Computed values

Mg4MnCd3S4Te4 (Cm), uniaxial strain ε = +3% along [010]
functional: AM05
largest spin moment on one atom: 4.440 μB

wolframite nickel tungsten oxide, uniaxial strain ε = +3% along [010]
functional: r2SCAN meta-GGA
largest spin moment on one atom: 1.671 μB
energy relative to the unstrained cell: 5.157 meV/atom
uniaxial stress, positive in tension: 5.387 GPa
measured: unstrained NiWO4 (P2/c): ordered moment = 2.25 μB (single crystal, for Ni, single-crystal neutron diffraction)

H2MnO2 (C2/m), -2% biaxial strain in the (001) plane
functional: vdW-DF-C09
largest spin moment on one atom: 4.453 μB
energy relative to the unstrained cell: 3.706 meV/atom
mean in-plane stress, positive in tension: -3.545 GPa
measured: unstrained H2MnO2 (trigonal, P-3m1): ordered moment = 4.9 μB (for Mn, 4.2 K)

AgCrP2S6 (silver chromium thiophosphate) (P2/c), uniaxial strain ε = +2.4% along [001]
functional: MS0
remark: not the ground state
largest spin moment on one atom: 2.917 μB

Co2PdSiO4 (Fmm2)
functional: HSE06 hybrid DFT
largest spin moment on one atom: 2.631 μB

Ti3Au2In (P4/mmm), under an applied pressure of 8 GPa
functional: r2SCAN meta-GGA
remark: doubtful
largest spin moment on one atom: 0.730 μB

SrBiFeNbO6 (R3), -2.25% (0001) biaxial strain
functional: PBE0-1/3
largest spin moment on one atom: 3.688 μB

NaCrO2 (sodium chromium oxide) (C2/m)
functional: r2SCAN meta-GGA
largest spin moment on one atom: 2.814 μB

NiO (nickelous oxide) (I4/mmm)
functional: r2SCAN meta-GGA
remark: not the ground state
largest spin moment on one atom: 1.694 μB
measured: NiO (phase not stated): ordered moment = 1.9 μB (for Ni, antiferromagnetic ordered phase)

RbNaRuF6 (P312)
functional: WC
largest spin moment on one atom: 1.526 μB

CdLa2MnO6 (R3), R3 ordering, 43% unlike pairs
functional: HISS
largest spin moment on one atom: 2.817 μB

Na2OsCl6 (R-3), -1% (0001) biaxial strain
functional: r2SCAN+rVV10
largest spin moment on one atom: 1.339 μB
energy relative to the unstrained cell: 0.681 meV/atom
mean in-plane stress, positive in tension: -0.480 GPa

U2RuGa8 (P4/mmm), uniaxial strain ε = +0.8% along [001]
functional: r2SCAN meta-GGA
remark: not the ground state; doubtful
largest spin moment on one atom: 2.292 μB
energy relative to the unstrained cell: 0.452 meV/atom
uniaxial stress, positive in tension: 1.095 GPa

CuAs2O6 (P-1), under uniaxial strain of -2.4% in the [010] direction, other dimensions fixed
functional: r2SCAN+D3(BJ)
largest spin moment on one atom: 0.641 μB
energy relative to the unstrained cell: 5.223 meV/atom
uniaxial stress, positive in tension: -4.881 GPa

FeNiHf2O6 (R3)
functional: vdW-DF-C09
largest spin moment on one atom: 3.659 μB

Sr2CoN2O8 (C2/m)
functional: LDA+U
largest spin moment on one atom: 2.592 μB